First-principles data

compound, space group, case, theory, remark, result, measured
FeNi3, I4/mmm, uniaxial strain ε = +0.75% along [110], DFT (PBE), -, a-axis lattice constant 3.555 angstrom; cell length c 7.047 angstrom; ρ_calc 8.650 g/cm³; ⟨dNN⟩ 2.503 angstrom; minimum first-shell distance around Fe 2.503 angstrom; first-shell Fe bond distance (max.) 2.523 angstrom, -
ScGe2SbSe5, -, "sheet, +3% biaxial strain in its plane", DFT (PBE), doubtful, CBM depth below vacuum 4.60 eV, -
open-framework Si (Si24), -, -, WC, -, calculated VBM–CBM gap 0.44 eV, "band gap = 1.29 eV (powder, optical absorption edge)"
ordered ZnSe0.5Te0.5, P2/m, fixed Mn2SeTe cell, revTPSS, doubtful, density of states within about 0.4 eV of the Fermi energy 0.325 states/eV per atom, -
SiO2, I41/amd, -, DFT (PBEsol), without LO-TO splitting, top zone-centre optical mode 923 cm⁻¹, "SiO2 (rutile (stishovite), P42/mnm): highest zone-centre phonon = 967 cm⁻¹ (Raman scattering)"
2H-GaCuO2, P63/mmc, "+3% equibiaxial strain in (0001), other strain components zero", r2SCAN+D3(BJ), doubtful, hole conductivity effective mass (directional harmonic mean) 3.447 m_e, -
BiFeSrBaO6, F-43m, -, DFT (PBEsol), not the ground state, volume 13.7 Å³ per atom, -
ordered NiGe0.5Si0.5, Pmm2, -, DFT (PBE), -, a-axis lattice constant 3.199 angstrom; cell parameter along the b axis 3.274 angstrom; cell length c 4.801 angstrom; ρ_calc 7.203 g/cm³; ⟨dNN⟩ 2.367 angstrom, -
WSe2, P63/mmc, fixed WS2 cell, optB88-vdW, -, elastic constant C13 51.13 GPa; elastic constant C33 161.9 GPa; elastic constant C44 41.76 GPa; VRH Poisson's ratio 0.251, "WSe2 (2H, P63/mmc): C33 = 52.1 GPa (few layers, 300 K, Raman spectroscopy with linear chain analysis), C44 = 18.6 GPa (few layers, 300 K, Raman spectroscopy with linear chain analysis)"
ordered Sr0.5Ca0.5RuO3, I-42m, -2.4% isotropic strain within the (001) plane, DFT (PBE), -, density of states within about 0.2 eV of the Fermi energy 0.428 states/eV per atom; spin polarisation of the electronic states near the Fermi level -38.10 %; max. atomic spin moment ms 1.012 μB; energy difference ΔE with respect to the unstrained lattice 12.90 meV/atom; mean in-plane stress σ∥ (positive = tensile) -7.368 GPa, -
CoIrRu, Imm2, -, DFT (PBEsol), -, calculated VBM–CBM gap 0.00 eV, -
BaSrZrTiO6, Pmm2, -, MACE-MPA-0 (machine-learned potential), -, volume 14.1 Å³ per atom, -
MnCo2Fe, P4mm, -, revPBE, doubtful, total magnetic moment per atom 0.77 μB/atom, -
Hf2YKO6, Amm2, -, DFT (PBEsol), -, volume 13.8 Å³ per atom, -
MgZnO2, Pmmn, -, DFT (PBEsol), -, total (electronic + ionic) dielectric constant 16.0, -
Ba3Ca2Bi3, P-4m2, -, MACE-MPA-0 (machine-learned potential), -, volume 41.8 Å³ per atom, -
Ta6CN2, P312, -, DFT (r2SCAN), -, density of states within about 0.2 eV of the Fermi energy 0.283 states/eV per atom, -
FeCo2CSn, P4/mmm, applied [001]–[110] shear of +3.38%, DFT-LDA, -, calculated VBM–CBM gap 0.00 eV, -
IrCo2PdSi8, P4/mmm, -, DFT (r2SCAN), doubtful: it includes the strain energy of another functional's geometry, E_form -0.37 eV/atom, -
cinnabar HgTe, -, -1% isotropic strain within the (0001) plane, DFT (r2SCAN), without LO-TO splitting, top zone-centre optical mode 177 cm⁻¹, "HgTe (zinc blende, F-43m): highest zone-centre phonon = 116 cm⁻¹ (film, 1.5 K, resonant Raman scattering)"
ordered Si0.625Ge0.375, P-43m, -, GW (G₀W₀@PBE), -, calculated Eg^dir 0.908 eV, -
Sr2PbTi3O9, P4/mmm, at 8 GPa, TPSS, -, electron effective mass 0.59 m_e, -
TaFeSr2O6, P4/mmm, uniaxial strain ε = +1% along [100], MACE-MPA-0 (machine-learned potential), -, energy difference ΔE with respect to the unstrained lattice 0.981 meV/atom; σ_uniaxial (tensile > 0) 2.361 GPa, -
Pd3Co3Sb2, P4mm, -, PET-OMat-S (machine-learned potential), -, volume 14.8 Å³ per atom, -
CdI2-type SnSe2, -, -, PBE+D3(BJ), -, elastic constant C33 30.86 GPa; elastic constant C44 10.77 GPa, -
Hf2GeO6, P-3m1, -, MACE-MPA-0 (machine-learned potential), -, min. optical phonon freq. at Γ (imag. as negative) -89.50 cm⁻¹, -
ordered CoAuIn1.5Al1.5, Pm, -1.2% isotropic strain within the (001) plane, DFT (PBE), -, first-shell Al bond distance (max.) 3.021 angstrom; εzz (z normal to the (001) plane) 1.575 %, -
SbVSe4, -, "nanosheet, -0.8% in-plane uniaxial strain perpendicular to the shortest lattice vector", DFT (PBE), doubtful, spin polarisation of the electronic states near the Fermi level 39.96 %, -
Mn2CoNi, Pmmm, +0.75% biaxial strain in the (100) plane, DFT (PBE), -, a-axis lattice constant 2.509 angstrom; cell parameter along the b axis 3.581 angstrom; cell length c 5.061 angstrom; ρ_calc 8.308 g/cm³; ⟨dNN⟩ 2.504 angstrom; minimum first-shell distance around Ni 2.509 angstrom, -
Sc2AgGeN4, P-6m2, -, DFT (PBE), -, volume 13.4 Å³ per atom, -
Ni5Fe2Pt3, P4/mmm, fixed Mn3Fe2Ni5 cell, WC, -, total magnetic moment per atom 0.87 μB/atom, -
ordered InP0.25As0.75, Cm, -, SevenNet-l3i5 (machine-learned potential), -, volume 28.8 Å³ per atom, -